Compound  Symmetry  Case  Functional  Cell volume per atom [Å³/atom]  measured
WMo3S8  Pmm2  -1% biaxial strain in the (010) plane  r2SCAN+D3(BJ)  17.6  -
PtNiAl$_2$  Pmn2$_1$, #31  -  SevenNet-0 (machine-learned potential)  14.0  -
TiTaSi$_2$  Pm, #6  at 7.5 GPa  PBE  14.6  -
Ru3Ni  P-6m2  -  PBEsol  12.7  -
Pd₂TeSeS₂  P2₁  under an applied pressure of 8 GPa  rVV10  19.3  -
Mn$_3$Co$_3$Ge$_2$  Amm2, #38  -  PBE  11.8  -
magnesium orthogermanate  P$\bar{3}$m1, #164  -  PET-MAD-S 1.6+D3(BJ) (machine-learned potential)  10.8  Mg2GeO4 (Fd-3m): volume = 10.01 Å³/atom (diffraction)
tin(II) telluride  R3m, #160  -  r2SCAN+rVV10  32.2  SnTe (Fm-3m): volume = 31.11 Å³/atom (diffraction)
beta-gallium(II) selenide  P6$_3$/mmc, #194  -  PBE+D3  25.1  volume = 24.13 Å³/atom (diffraction)
PdPb2  I4/mcm  +0.5% biaxial strain in the (001) plane  PBEsol  23.0  unstrained PdPb2 (I4/mcm): volume = 22.95 Å³/atom (diffraction)
CaIn  Pm$\bar{3}$m, #221  -  PBEsol  27.4  -
α-calcium fluoride  -  -  PBEsol  13.4  volume = 13.59 Å³/atom (298 K, diffraction)